According to SevenNet-l3i5 (machine-learned potential), rhombohedral Ni3Ge4 (No. 166) has a volume per atom of 14.6 Å3/atom.
According to rVV10, monoclinic MnTaSe3 (No. 11) has a density of states within about 0.2 eV of the Fermi energy of 0.552 states/eV per atom and a maximum site-projected spin moment of 3.205 Bohr magnetons.
According to PET-OMAD-S (machine-learned potential), Ni2CuIn5 (Imm2) (at 16 GPa) has a volume per atom of 16.4 Å3/atom.
According to HISS, orthorhombic Nb4W2Si3Ge (No. 71) has a density of states within about 0.4 eV of the Fermi energy of 0.427 states/eV per atom.
At the r²SCAN level, monoclinic Mg3Al2SiO8 (No. 8) ((010) in-plane biaxial strain of -0.5%) (remark: doubtful) shows a directionally averaged hole effective mass (harmonic mean) of 3.442 m_0.
According to vdW-DF-C09, CoPdAu2In (P3m1) has a density of states within about 0.4 eV of the Fermi energy of 1.012 states/eV per atom and a maximum site-projected spin moment of 1.851 Bohr magnetons.
According to mBEEF, HfSn2WSe8 (P3m1) (remark: doubtful: it includes the strain energy of another functional's geometry) has a formation energy per atom of -0.47 eV per atom.
At the HSE06 level, orthorhombic niobium phosphide (NbP) (No. 62) shows a volume per atom of 14.9 Å3/atom.
In the lab, C10H10Fe (P21/c) shows a highest zone-centre phonon of 3105 cm⁻¹ (powder, 295 K, FTIR in KBr pellet). At the rVV10 level, monoclinic ferrocene (C10H10Fe) (remark: without LO-TO splitting) shows a highest-frequency Γ mode without LO–TO splitting of 3162 1/cm.
According to GGA-PBEsol, orthorhombic CsMg2Pb2As3 (No. 47) (fixed CsMg2Cd2As3 cell) has a density of states within about 0.2 eV of the Fermi energy of 0.188 states/eV per atom.
At the LDA level, tetragonal PbHg4S5 (No. 139) (P = 0.5 GPa) shows a density of states within about 0.2 eV of the Fermi energy of 0.279 states/eV per atom.
At the r²SCAN level, orthorhombic Y3GaO6 (No. 36) ((001) in-plane biaxial strain of -1%) shows an electron effective mass m* of 0.48 m_0.
According to HSE06, trigonal ordered ZrS0.5Te1.5 (No. 164) has a calculated bandgap of 0.00 eV.
At the rev-vdW-DF2 level, SnS2 (R-3m) (at 2 GPa) shows a volume per atom of 21.8 Å3/atom.
According to HSE06, hexagonal YSiGe (No. 187) (P-6m2 site ordering, fraction of unlike pairs = 33%) has a calculated bandgap of 0.00 eV.
According to r2SCAN+D3(BJ), monoclinic C2H12F6N6Ti (No. 12) (P = 4 GPa) (remark: without LO-TO splitting) has a highest-frequency Γ mode without LO–TO splitting of 3603 1/cm.